Computed values

PET-OMat-S (machine-learned potential) run on SiSn (Fmmm), -2.4% biaxial strain in the (010) plane finished: lowest optical phonon frequency at Γ (imaginary shown as negative) = 70.35 cm-1
PBE run on Ru3Pt (Pmm2), +0.8% uniaxial strain along [010] finished: theoretical band gap Eg = 0.00 eV
PBE run on Zn2SSe (P3m1), at 1 GPa finished: lattice parameter a = 3.928 Å, unit cell dimension c = 12.87 Å, mass density = 4.669 g/cm^3, mean NN distance = 2.386 Å, minimum first-shell distance around Se = 2.435 Å, d_max from Se to its first coordination shell = 2.474 Å
LDA run on CoNiGeSi (Pmn2_1), -1.2% uniaxial strain along [010] finished: lattice parameter a = 3.242 Å, unit-cell parameter b = 5.147 Å, unit cell dimension c = 5.735 Å, mass density = 7.578 g/cm^3, mean NN distance = 2.261 Å, minimum first-shell distance around Ge = 2.300 Å
PBEsol run on Cs2O6IBr (Cm) (remark: without LO-TO splitting) finished: top zone-centre optical mode = 784 cm-1
PET-MAD-S 1.6 (machine-learned potential) run on In3Cu5O4 (Pm), at 4 GPa finished: volume per atom = 14.1 Å³/atom
MACE-MPA-0 (machine-learned potential) run on In2O3 (R-3c), at 15 GPa finished: volume per atom = 12.2 Å³/atom [lab value: In2O3 (R-3c) at ambient pressure: volume 12.61 Å³/atom (diffraction)]
PET-OMat-S (machine-learned potential) run on In4AlSb5 (Cm) finished: shear modulus (VRH average) = 19.08 GPa, VRH-averaged elastic modulus E = 49.39 GPa, Poisson's ratio (Hill) = 0.294, estimated Vickers hardness (empirical correlation) = 2.881 GPa, polycrystalline longitudinal elastic wave velocity vl = 3.557 km s⁻¹, shear sound speed (polycrystalline) = 1.921 km s⁻¹